r2SCAN predicts that NbPtSe2 (space group No. 194) has a cell volume per atom of 20 Å³ per atom.

r2SCAN gives MnFeCo2 (space group Fm-3m) a highest magnetic moment on any atom of 3.15 μB, a volume magnetization μ0M of 2.31 T, an unsigned degree of spin polarisation at EF of 21 % and an energy of the lowest non-ferromagnetic order relative to the ferromagnetic state of 260 meV per magnetic atom.

r²SCAN+U gives LaCoO3 (space group R-3c) (no spin) a shear modulus μ of 100 GPa and an elastic modulus (E) of 257 GPa. When LaCoO3 (R-3c) is measured, the Young's modulus is 83 GPa (ceramic).

HSE06 predicts that Co2IO6 (space group P-31c) has a theoretical E_gap of 3.4 eV.

r2SCAN gives Mn2Sc (space group No. 40) a theoretical density of 5.07 g cm⁻³, an energy relative to the most stable decomposition products of 9 meV atom⁻¹, a cohesive energy of 3.62 eV per atom and a DOS at the Fermi level of 0.67 per eV per atom.

PBE gives ScRh3B (space group Pm-3m) a theoretical E_gap of 0.0 eV.

r²SCAN+rVV10 gives silver bismuth telluride (AgBiTe2) (space group No. 186) a cell volume per atom of 32 Å³ per atom. When AgBiTe2 (P-3m1) is measured, the volume is 29.89 Å³/atom (diffraction).

PBE gives MoVRb2F6 (space group No. 225) a highest magnetic moment on any atom of 2.19 μB, a volume magnetization μ0M of 0.07 T and an unsigned degree of spin polarisation at EF of 99 %.